{"compound": "AlAgCo2", "space_group": "P3m1, trigonal", "system": "+1% strain applied along the [1-100] axis", "method": "EAM (force field)", "energy relative to the unstrained cell [meV/atom]": 0.551, "uniaxial stress, positive in tension [GPa]": 1.262}
{"compound": "ordered SnSe1.5S0.5", "space_group": "Fmm2, orthorhombic", "method": "BEEF-vdW", "energy of formation [eV per atom]": -0.23}
{"compound": "MgBa2S2Br2", "space_group": "I4/mmm, tetragonal", "system": "(100) biaxial strain, ε∥ = +2%, ε⊥ = 0", "method": "r2SCAN", "lowest optical phonon at the zone centre (negative if imaginary) [cm⁻¹]": 45.51, "mean electronic relative permittivity": 3.874, "long-wavelength refractive index (mean over directions)": 1.968}
{"compound": "Tl3SO4F", "space_group": "P-43m, cubic", "method": "vdW-DF3-opt2", "lowest optical phonon at the zone centre (negative if imaginary) [cm⁻¹]": -39.97}
{"compound": "2H-tin(IV) sulfide", "system": "under 3 GPa pressure", "method": "N12-SX", "calculated smallest direct gap [eV]": 2.945, "lab value": "SnS2 (CdI2 type (C6), P-3m1) at ambient pressure: smallest direct gap = 2.88 eV (direct transition, optical absorption)"}
{"compound": "Mn3Cd5Se4Te4", "space_group": "R3m, rhombohedral", "method": "PBEsol", "remark": "not the ground state", "energy of formation [eV per atom]": -0.29}
{"compound": "MnSi4", "space_group": "I4/mmm, tetragonal", "method": "HSE12", "density of states within about 0.4 eV of the Fermi level [states/eV per atom]": 0.199, "spin polarisation near the Fermi level [%]": -10.18, "largest spin moment on one atom [μB]": 2.348}
{"compound": "ordered W0.5Mo0.5Ge2", "space_group": "P4/mmm, tetragonal", "method": "r2SCAN", "lattice constant a [Å]": 3.322, "lattice constant c [Å]": 8.182, "density [g/cm³]": 10.49, "mean distance to the nearest neighbour [Å]": 2.665, "mean distance from Ge to its 10 nearest neighbours [Å]": 2.723}
{"compound": "ordered Ta0.5Nb1.5CN", "space_group": "P3m1, trigonal", "method": "BEEF-vdW", "volume [Å³ per atom]": 11.3}
{"compound": "Sn2KCsO3", "space_group": "C2, monoclinic", "method": "PBEsol", "lowest optical phonon at the zone centre (negative if imaginary) [cm⁻¹]": 52.73, "mean electronic relative permittivity": 4.859, "long-wavelength refractive index (mean over directions)": 2.204}
{"compound": "cadmium nitride (Cd3N2)", "space_group": "P-3m1, trigonal", "method": "optB88-vdW", "volume [Å³ per atom]": 15.6}
{"compound": "Cd2BaO3", "space_group": "P-3m1, trigonal", "system": "using the SrCd2O3 cell parameters", "method": "PBEsol", "calculated band gap [eV]": 1.02}
{"compound": "TiAsTe", "space_group": "C2/m", "method": "PET-MAD-S 1.6 (machine-learned potential)", "volume [Å³ per atom]": 20.6, "lab value": "TiAsTe (Immm): volume = 20.00 Å³/atom (153 K, diffraction)"}
{"compound": "Ir3V", "space_group": "P6_3/mmc, hexagonal", "method": "LDA", "density of states within about 0.2 eV of the Fermi level [states/eV per atom]": 0.401}
{"compound": "Ti2Nb2CN3", "space_group": "Amm2", "method": "r2SCAN+rVV10", "calculated band gap [eV]": 0.00}
{"compound": "Sr4NBiO", "space_group": "I4mm, tetragonal", "method": "r2SCAN", "lowest optical phonon at the zone centre (negative if imaginary) [cm⁻¹]": -125.1}
{"compound": "ordered Ga0.8Al0.2N", "space_group": "I-4m2, tetragonal", "method": "PBEsol", "remark": "without LO-TO splitting", "top optical phonon [cm⁻¹]": 760}
{"compound": "Ag4PdCa", "space_group": "F-43m, cubic", "system": "biaxial ε∥ = +1%, (111) plane", "method": "PBEsol", "density of states within about 0.2 eV of the Fermi level [states/eV per atom]": 0.267, "energy relative to the unstrained cell [meV/atom]": 1.755, "mean in-plane stress, positive in tension [GPa]": 1.489}
{"compound": "B5N4P", "space_group": "I-4, tetragonal", "system": "+1.6% strain applied along the [001] axis", "method": "GFN1-xTB (tight binding)", "volume [Å³ per atom]": 7.1}
{"compound": "IrLiO2", "space_group": "R-3m, rhombohedral", "method": "BEEF-vdW", "elastic constant C13 [GPa]": 62.20, "elastic constant C33 [GPa]": 145.0, "elastic constant C44 [GPa]": 13.56, "Poisson's ratio (Hill average)": 0.393}
{"compound": "Fe2CrCSn", "space_group": "P4/mmm", "method": "mBEEF", "volume [Å³ per atom]": 12.2}
{"compound": "Nb2Co", "space_group": "I4/mcm", "method": "PBEsol", "lowest optical phonon at the zone centre (negative if imaginary) [cm⁻¹]": 140.4}
{"compound": "TaV2C2", "space_group": "R-3m", "method": "SevenNet-0 (machine-learned potential)", "remark": "without LO-TO splitting", "top optical phonon [cm⁻¹]": 513}
{"compound": "FeTaF6", "space_group": "Fm-3m", "system": "-2% uniaxial strain along [001]", "method": "CHGNet 0.3.0 (machine-learned potential)", "lowest optical phonon at the zone centre (negative if imaginary) [cm⁻¹]": -64.68}
{"compound": "BaInGeH", "space_group": "P3m1", "method": "SevenNet-0 (machine-learned potential)", "remark": "without LO-TO splitting", "top optical phonon [cm⁻¹]": 836}
{"compound": "La2Ag2ON3", "space_group": "Pm, monoclinic", "method": "PBEsol", "density [g/cm³]": 7.923, "mean distance to the nearest neighbour [Å]": 2.269, "lattice constant a [Å]": 5.722, "lattice constant b [Å]": 3.422, "lattice constant c [Å]": 6.225, "β of the conventional cell [°]": 108.5}
{"compound": "Pd2ZrLa", "space_group": "P4/mmm, tetragonal", "method": "BEEF-vdW", "density of states within about 0.2 eV of the Fermi level [states/eV per atom]": 1.138}
{"compound": "Si4GeSn3", "space_group": "P2", "method": "GFN1-xTB (tight binding)", "shear modulus (Hill average) [GPa]": 22.39, "Young's modulus (Hill average) [GPa]": 60.63, "Poisson's ratio (Hill average)": 0.354, "Vickers hardness (empirical estimate) [GPa]": 3.381, "longitudinal speed of sound in a polycrystal [km/s]": 4.674, "transverse speed of sound in a polycrystal [km/s]": 2.223}
{"compound": "Bi2S2Se", "space_group": "Immm", "method": "HSEsol", "calculated band gap [eV]": 1.18}
{"compound": "Mg3ZnGe2O8", "space_group": "R-3m", "method": "BLYP", "mean electronic relative permittivity": 3.477, "long-wavelength refractive index (mean over directions)": 1.865, "birefringence (extraordinary less ordinary index)": -0.039}
{"compound": "ordered Si0.5Sn0.5", "space_group": "P3m1, trigonal", "system": "biaxial ε∥ = +2.4%, (10-10) plane", "method": "vdW-DF-cx", "density of states within about 0.2 eV of the Fermi level [states/eV per atom]": 0.189}
{"compound": "LiO2Cl", "space_group": "Cmcm, orthorhombic", "method": "SevenNet-l3i5 (machine-learned potential)", "volume [Å³ per atom]": 15.5, "lab value": "LiO2Cl (P42/ncm): volume = 14.35 Å³/atom (293 K, diffraction)"}